Calculated properties

PBE run on cadmium zinc sulfide CdZnS2, slab model of the (11-20) surface, slab thickness of about 8 Å, indexed in the ordered cell, S atoms nearest the surface replaced with O finished: ionization potential = 5.9 eV
PBE0@PBE run on tin zinc oxide Sn3ZnO4 in I4mm, freestanding sheet, 2-layer stack (remark: doubtful) finished: ionization potential = 5.9 eV
RPBE run on scandium yttrium oxide ScYO3 in C2/m, (1 0 0)-oriented surface, 11.6 Å thick layer finished: ionization potential = 5.8 eV
PBE run on cuprite Cu2O(1 1 1) surface, 5.0 Å thick layer finished: ionization potential = 5.2 eV [lab value: ionisation energy 5.62 eV (cuprite, simple cubic, (111) face, 300 K, photoemission with 6 eV laser light)]
PBEsol+D3(BJ) run on GaTeCl in Pnnm, sheet, 1 layer finished: ionization potential = 6.3 eV
PBE run on CO2(0001) surface in P3121, 4.6 Å thick layer finished: ionization potential = 9.4 eV
HSE06@PBE run on epsilon-GaSe, freestanding sheet, 3-layer stack finished: ionization potential = 5.7 eV [lab value: GaSe (P-6m2): ionisation energy 5.4 eV (ultraviolet photoemission in ultrahigh vacuum)]
HSEsol run on w-InN(11-20) surface, 3.6 Å thick layer finished: ionization potential = 6.2 eV
r2SCAN run on Pt3SSe5 in P31m, freestanding sheet, 3-layer stack (remark: doubtful) finished: ionization potential = 5.1 eV
SCAN run on Sn2GeSiO8(1 0 0) surface in Cmm2, 9.6 Å thick layer finished: ionization potential = 7.3 eV
PBEsol run on scandium indium copper oxide ScIn2Cu3O6 in C2/m, (0 1 0)-oriented surface, 9.8 Å thick layer finished: ionization potential = 4.5 eV
r2SCAN run on lanthanum yttrium oxide LaYO3 in C2/m, (0 0 1)-oriented surface, 5.7 Å thick layer finished: ionization potential = 5.1 eV